DFT results

* TiPt2S3Se3 (Cm), on the lattice of HfPt2S3Se3: r2SCAN+D3(BJ) mean NN distance 2.425 angstrom, Ti-site bond length averaged over the 6 nearest neighbours 2.530 angstrom
* ScPtAl (#189): PET-MAD-S 1.6 (machine-learned potential) G_Hill 29.20 GPa, Young's modulus (Voigt–Reuss–Hill average) 80.58 GPa, C11 183.7 GPa, C12 86.45 GPa, C13 119.0 GPa, C33 109.9 GPa
* CdMn2ZrO6 (#146): PBEsol+DMFT largest lasting magnetic moment of any d shell in the paramagnetic regime 4.788 μ_B, largest instantaneous d-shell moment m_inst 4.809 μ_B
* tetragonal scheelite BiVO4, -1% uniaxial strain along [001]: DFT-PBEsol V/N 13 A^3/atom [experimental value: unstrained BiVO4 (Pbcn): volume = 13.51 Å³/atom (diffraction)]